Fe2LaRaO5 (P4/mmm)
functional: hybrid DFT (HSE06)
volume per atom: 14 Å³ per atom

OsW2V2 (I4/mmm)
functional: DFT-PBEsol
volume per atom: 14 Å³ per atom

Mn2Fe3B2 (I41/amd)
functional: DFT (r2SCAN)
volume per atom: 10 Å³ per atom

MgB2F8 (P4/nnc)
functional: DFT (r2SCAN)
volume per atom: 11 Å³ per atom

A15 Mo3Si
functional: DFT (r2SCAN)
volume per atom: 15 Å³ per atom
experiment: volume = 14.58 Å³/atom (diffraction)

ZnTi3Hf2B8 (R-3m)
functional: DFT-PBEsol
volume per atom: 10 Å³ per atom

Ti4Pb4SrBa7O24 (P-43m)
functional: DFT (r2SCAN)
volume per atom: 14 Å³ per atom

SnTi7O (P3m1)
functional: DFT (r2SCAN)
volume per atom: 16 Å³ per atom

Co2YSi2 (I4/mmm)
functional: DFT (r2SCAN)
volume per atom: 14 Å³ per atom

K2Rb2Ge9 (I4mm)
functional: DFT (r2SCAN)
volume per atom: 32 Å³ per atom

MnSc3N4 (Pm-3m)
functional: DFT (r2SCAN)
volume per atom: 11 Å³ per atom

Ca2NaIO6 (P21/c)
functional: DFT (r2SCAN)
volume per atom: 13 Å³ per atom

Nb6Ga3N2 (P63/mcm)
functional: DFT (r2SCAN)
volume per atom: 15 Å³ per atom

YB3 (Amm2)
functional: DFT (r2SCAN)
volume per atom: 11 Å³ per atom

PbTi3O7 (P21/m)
functional: DFT (r2SCAN)
volume per atom: 12 Å³ per atom

BeZr3Hf3Ge2 (P-62m)
functional: DFT (r2SCAN)
volume per atom: 19 Å³ per atom

Hf2PbO6 (Pbcn)
functional: DFT (r2SCAN)
volume per atom: 13 Å³ per atom

Sn2ZnHf9 (P4/mmm)
functional: DFT (r2SCAN)
volume per atom: 21 Å³ per atom

PbCa2O4 (Pbam)
functional: DFT (r2SCAN)
volume per atom: 14 Å³ per atom
experiment: volume = 13.73 Å³/atom (diffraction)

GaPt6Er (P4/mmm)
functional: DFT (r2SCAN)
volume per atom: 16 Å³ per atom

Mg2IrAl2 (P4/nmm)
functional: DFT-PBEsol
volume per atom: 21 Å³ per atom

GaBiGe7O18 (P-421m)
functional: DFT (r2SCAN)
volume per atom: 10 Å³ per atom

ErCo2B2 (I4/mmm)
functional: DFT (r2SCAN)
volume per atom: 11 Å³ per atom

Sc6CN2 (P-31m)
functional: DFT (r2SCAN)
volume per atom: 17 Å³ per atom

Hf2InBiO8 (P2)
functional: DFT (r2SCAN)
volume per atom: 13 Å³ per atom

NiAs-type ZrTe
functional: DFT (r2SCAN)
volume per atom: 24 Å³ per atom
experiment: volume = 22.75 Å³/atom (diffraction)

TaCoSi (Pnma)
functional: DFT (r2SCAN)
volume per atom: 13 Å³ per atom

Hf2Ca3O7 (Cmc21)
functional: DFT (r2SCAN)
volume per atom: 13 Å³ per atom

HfPbO4 (P2/c)
functional: DFT (r2SCAN)
volume per atom: 13 Å³ per atom

AlNa2Si3ON5 (P21)
functional: DFT (r2SCAN)
volume per atom: 11 Å³ per atom

L12 AlZr3
functional: DFT (r2SCAN)
volume per atom: 21 Å³ per atom
experiment: volume = 21.18 Å³/atom (diffraction)

Ag2SrF8 (I422)
functional: DFT (r2SCAN)
volume per atom: 16 Å³ per atom